## manganese aluminate spinel
r2SCANh results
a-axis lattice constant: 8.174 Å
lab value: a = 8.258 Å (galaxite, spinel, 298 K, X-ray diffraction)

## cubic thoria
vdW-DF2 results
ΔH<sub>f</sub>: -4.3 eV atom⁻¹
lab value: formation enthalpy = -293.2 kcal/mol (face-centered cubic, 298 K)

## cubic Na<sub>3</sub>Si<sub>17</sub> (space group Fd-3m, cubic)
B3LYP results
ΔH<sub>f</sub>: 0.1 eV atom⁻¹

## cubic Laves phase Pt<sub>2</sub>La
HSE results
average volume per atom: 20 Å3/atom
lab value: volume = 19.43 Å³/atom (diffraction)

## tetragonal mercurous fluoride (space group I4/mmm, tetragonal)
GGA-PBEsol results
average volume per atom: 18 Å3/atom
lab value: volume = 18.25 Å³/atom (diffraction)

## A15 V3Ga (space group Pm-3n)
HSEsol results
ΔH<sub>f</sub>: -0.4 eV atom⁻¹

## ilmenite cobalt(II) titanate
PBEsol, harmonic, on the crystal relaxed again in that results
remark: without LO-TO splitting
highest optical phonon frequency at Γ: 647 cm^-1
lab value: highest zone-centre phonon = 693 cm⁻¹ (ilmenite, single crystal, 300 K, polarized Raman scattering)

## hexagonal uranium diboride (space group P6/mmm, hexagonal)
vdW-DF-cx results
spin moment per U atom: 0.00 μ_B

## GdRh2Si2 (space group I4/mmm)
revPBE+D3 results
spin moment per Gd atom: 7.01 μ_B

## tetragonal dimolybdenum nitride
r2SCAN+D4 results
a-axis lattice constant: 4.246 Å
unit cell dimension c: 7.900 Å
lab value: a = 4.2, c = 8.01 Å (tetragonal)

## tetragonal neodymium ditelluride (space group P4/nmm, tetragonal)
BEEF-vdW results
average volume per atom: 32 Å3/atom
lab value: volume = 29.30 Å³/atom (diffraction)

## tetragonal ZrBa<sub>2</sub>S<sub>4</sub> (space group I4/mmm, tetragonal)
MS2 results
a-axis lattice constant: 4.976 Å
unit cell dimension c: 15.750 Å
lab value: a = 4.854, c = 15.911 Å (single crystal, 100 K, single-crystal X-ray diffraction)

## NaCl-type lanthanum monosulfide
r²SCAN results
remark: the same as without the splitting, since it is a metal in r²SCAN
maximum Gamma-point phonon wavenumber with the LO-TO correction: 258 cm^-1

## AuCu3-type Pd<sub>3</sub>Lu
r²SCAN results
average volume per atom: 17 Å3/atom
lab value: volume = 16.35 Å³/atom (diffraction)

## WTe2 (space group Pmn21)
BEEF-vdW results
theoretical energy gap: 0.0 eV
lab value: WTe2 (Pmn21): band gap = 0.07 eV (nanostructure, 1 layer, micro-focus laser ARPES at 30-40 K)

## orthorhombic CuMg<sub>2</sub> (space group Fddd, orthorhombic)
vdW-DF-cx results
a-axis lattice constant: 5.247 Å
b-axis length: 8.975 Å
unit cell dimension c: 18.239 Å
lab value: a = 9.07 Å (oF48, on the paper's own axes)

## orthorhombic BaV<sub>2</sub>O<sub>8</sub>Se (space group Pnma, orthorhombic)
PBE+U results
a-axis lattice constant: 14.293 Å
b-axis length: 5.425 Å
unit cell dimension c: 9.250 Å
lab value: a = 13.929, b = 5.379, c = 8.985 Å (296 K, diffraction, on the paper's own axes)

## CsCuS6 (space group P-1)
vdW-DF3-opt2 results
a-axis lattice constant: 7.023 Å
b-axis length: 10.624 Å
unit cell dimension c: 11.134 Å
unit-cell parameter α: 74.67 deg
lattice angle β: 87.33 deg
unit-cell parameter γ: 78.55 deg

## wurtzite cadmium selenide (space group P6<sub>3</sub>mc, hexagonal)
vdW-DF3-opt2 results
remark: without LO-TO splitting
highest optical phonon frequency at Γ: 181 cm^-1

## orthorhombic Y211 (space group Pnma, orthorhombic)
RPBE results
theoretical energy gap: 0.9 eV

## EuF3 (space group Pnma)
GGA-PBE results
magnetization M: 1.5 μB per atom

## Mo5Ge3 (space group P63/mcm)
HSE06+D3 results
ΔH<sub>f</sub>: -0.1 eV atom⁻¹

## Ag2CrO4 (space group Pnma)
r²SCAN results
ΔH<sub>f</sub>: -1.2 eV atom⁻¹
lab value: formation enthalpy = -731.74 kJ/mol (298 K)

## monoclinic Sn<sub>2</sub>K<sub>2</sub>S<sub>5</sub> (space group C2/c, monoclinic)
HSE06+D3 results
a-axis lattice constant: 10.960 Å
b-axis length: 7.572 Å
unit cell dimension c: 11.468 Å
lattice angle β: 108.11 deg